Computed values

Formula	Space group	Method	Bulk modulus [GPa]	experiment
smithsonite (ZnCO3)	R-3c	DFT-HSE06	128	bulk modulus = 124 GPa
chalcopyrite ZnSnAs2	I-42d	HSEsol	66	-
NaCl-type ytterbium(III) phosphide	-	rVV10	69	bulk modulus = 104 GPa (295 K, synchrotron powder X-ray diffraction under pressure)
chalcopyrite zinc germanium diphosphide	I$\bar{4}$2d	PBEsol, under hydrostatic pressure	83	bulk modulus = 79 GPa (energy-dispersive x-ray diffraction in a diamond anvil cell)
monticellite (calcium magnesium orthosilicate)	-	r2SCAN+rVV10	114	bulk modulus = 113 GPa (monticellite, single crystal, pressure derivative assumed 4, static compression XRD)
LaRu4Sb12	Im-3	DFT-PBEsol	107	bulk modulus = 98 GPa
bunsenite (nickelous oxide)	-	DFT-PBEsol	223	bulk modulus = 195 GPa (bunsenite, periclase group, adiabatic, from compression data, Birch-Murnaghan fit)
pyrite-type platinum diantimonide	Pa$\bar{3}$	r2SCAN+D3	124	-
CoF2	P42/mnm	r2SCAN+D4	121	bulk modulus = 102 GPa
xenotime thulium(III) phosphate	-	HSE06+D3	169	bulk modulus = 144 GPa (zircon, 300 K, high-pressure XRD)
half-Heusler niobium iron antimonide	-	r2SCAN+D4	182	-
cubic SrF2	Fm-3m	vdW-DF-cx	70	bulk modulus = 71.4 GPa (at 298 K, by ultrasonic pulse superposition, on a single crystal)
GdFeO3	Pnma	rVV10, under hydrostatic pressure	168	bulk modulus = 182 GPa (GdFeO3-type perovskite, isothermal, from high-pressure compression)
perovskite KCoF3	Pm-3m	AM05	78	bulk modulus = 76.49 GPa (perovskite, 298 K, isothermal, ultrasonic pulse)
hematite (diiron trioxide)	-	rev-vdW-DF2	174	bulk modulus = 225 GPa (hematite (corundum), 298 K, isothermal, K' fixed at 4)
A15 V3Ge	Pm-3n	optB88-vdW	186	bulk modulus = 168 GPa